First-principles data

We ran WC on SrZrO2S [P4mm, no. 99] and found that its calculated energy band gap is 2.99 eV.
When HgI [I4/mmm, no. 139] is calculated with PBEsol+D3(BJ)-ATM (remark: doubtful: the gap is so narrow that the bands may be crossed or inverted), the calculated energy band gap is 0.08 eV. Experimentally, it has a band gap of 2.37 eV (at 300 K, by optical absorption, on a single crystal).
When La4Ag2O [I4/mmm] (on the lattice of La4Cu2O) is calculated with DFT-r2SCAN, the calculated energy band gap is 0.00 eV.
We ran optPBE-vdW on MgPtCuGa [F-43m] and found that its calculated energy band gap is 0.00 eV.
When Sn2Ge3C [Cm, no. 8] is calculated with HSE12s, the calculated energy band gap is 0.00 eV.
When Ag2B2S3Se [C2, no. 5] is calculated with M08-SO, the calculated energy band gap is 4.95 eV.
We ran DD-RSH-CAM on Fr2AgAsCl6 [Fm-3m, no. 225] (-2.4% biaxial strain in the (001) plane) and found that its calculated energy band gap is 2.82 eV.
We ran DFT-PBEsol on NiSi [Pmmn, no. 59] (+3% shear strain between [010] and [100]) and found that its calculated energy band gap is 0.00 eV. In the lab, unstrained NiSi (Pnma) shows a band gap of 0 eV (metallic, no gap).
We ran BLYP on CdSnZn2Te4 [C2/m] (+1% biaxial strain in the (010) plane) and found that its calculated energy band gap is 0.00 eV.
When HgZnSe2 [Cm] (at 1 GPa) is calculated with GW (G0W0 from HSE06), the calculated energy band gap is 1.12 eV.
We ran DD-RSH-CAM+SOC on BaMg2P2O8 [R-3, no. 148] and found that its calculated energy band gap is 10.02 eV.
When BaAlSiN3 [P21, no. 4] is calculated with DFT-HSE06, the calculated energy band gap is 4.11 eV.
When MgBiO3 [R-3, no. 148] (+1% biaxial strain in the (10-10) plane) is calculated with HISS, the calculated energy band gap is 2.61 eV.
When Mg5VO6 [C2/m, no. 12] is calculated with PBEsol+DMFT, the calculated energy band gap is 3.35 eV.
We ran DFT-HSE06 on CsRbNaAlH6 [F-43m] (+1% biaxial strain in the (001) plane) and found that its calculated energy band gap is 3.16 eV.
We ran AM05 on Au3Pd2In [P-6m2, no. 187] and found that its calculated energy band gap is 0.00 eV.
When stannite Cu2CdSnS4 [I-42m, no. 121] (+2.4% uniaxial strain along [001]) is calculated with PBE0, the calculated energy band gap is 1.88 eV. Experimentally, unstrained Cu2CdSnS4 (tetragonal, I-42m) has a band gap of 1.39 eV.
We ran r²SCAN+D3(BJ) on Nb2RuCu [Cmmm, no. 65] and found that its calculated energy band gap is 0.00 eV.
We ran DFT-HSE06 on InGaSe3 [Cc, no. 9] and found that its calculated energy band gap is 1.81 eV.
When WPdPt [Cmcm, no. 63] (+3.6% biaxial strain in the (100) plane) is calculated with HSEsol, the calculated energy band gap is 0.00 eV.
When Cd3HgS4 [Amm2, no. 38] is calculated with HISS, the calculated energy band gap is 2.01 eV.
When La3ZnAl3Si2 [P-62m] is calculated with DFT-PBEsol, the calculated energy band gap is 0.00 eV.
When Mo2ZrS3Te3 [P3m1] (on the lattice of Hf2ZrS3Te3) is calculated with AM05+SOC, the calculated energy band gap is 0.00 eV.
When K2PbBr4 [C2/m] is calculated with r²SCANh, the calculated energy band gap is 3.88 eV.
We ran DD-r²SCANH on Ca2Cu4Te3Se [Cm, no. 8] (at 6 GPa) and found that its calculated energy band gap is 1.84 eV.
We ran DFT-r2SCAN on YCo3B2 [P6/mmm, no. 191] (at 15 GPa) and found that its calculated energy band gap is 0.00 eV. Experiment gives YCo3B2 (P6/mmm) at ambient pressure a band gap of 0 eV (a metal, no gap).
When half-Heusler CoNbSb is calculated with HISS, the calculated energy band gap is 0.00 eV.
We ran DFT-HSE06 on SnPbSi2O8 [Cmm2, no. 35] (on the lattice of SnGeSi2O8) and found that its calculated energy band gap is 3.83 eV.
We ran DFT-HSE06 on Pb2AlNbO6 [Fm-3m] and found that its calculated energy band gap is 3.66 eV.
When Be2Hg2STe3 [Pmm2, no. 25] is calculated with GW (G0W0 from PBE), the calculated energy band gap is 0.65 eV.
We ran MS-PBEl on Sn2Si2CGe3 [Amm2] (at 2 GPa) and found that its calculated energy band gap is 0.00 eV.
We ran DFT-PBEsol on YGaH6 [R-3m, no. 166] (+2% biaxial strain in the (0001) plane) and found that its calculated energy band gap is 0.00 eV.